First-principles data

| compound | space group | system | theory | mean atomic volume [Å³ per atom] | experiment |
|---|---|---|---|---|---|
| tetragonal Hf2Ni2Sn | No. 127 | uniaxial [001] strain of +0.5% | SevenNet-0 (machine-learned potential) | 17.0 | - |
| zinc-blende lithium fluoride | - | - | DFT (PBEsol) | 10.1 | LiF (Fm-3m): volume 8.17 Å³/atom (diffraction) |
| trigonal AuCuAl2 | No. 164 | - | AM05 | 16.4 | - |
| trigonal Sn3Si3C4Ge2 | No. 156 | - | DFT-LDA | 16.0 | - |
| rhombohedral Zn3InScO6 | No. 160 | - | DFT (PBEsol) | 12.5 | - |
| cubic strontium titanium trioxide | No. 221 | - | PET-MAD-S 1.6+D3(BJ) (machine-learned potential) | 11.8 | volume 11.85 Å³/atom (diffraction) |
| fcc elemental tantalum | - | - | SevenNet-0 (machine-learned potential) | 18.8 | Ta (P-421m): volume 18.41 Å³/atom (diffraction) |
| cubic SrZrO3 | Pm-3m | at 5 GPa, started as Pmmm | DFT (PBEsol) | 13.7 | SrZrO3 (Pnma) at ambient pressure: volume 13.79 Å³/atom (diffraction) |
| rhombohedral ZnGaPS | No. 160 | - | DFT (PBEsol) | 19.7 | - |
| GeBi3SbTe7 | P3m1 | - | r²SCAN+rVV10 | 33.2 | - |
| AlB2-type YB2 | P6/mmm | -1% biaxial strain in the (0001) plane | PET-MAD-S 1.6 (machine-learned potential) | 12.0 | unstrained YB2 (P6/mmm): volume 11.98 Å³/atom (diffraction) |
| V5SnN6 | C2/m | - | DFT (PBEsol) | 9.2 | - |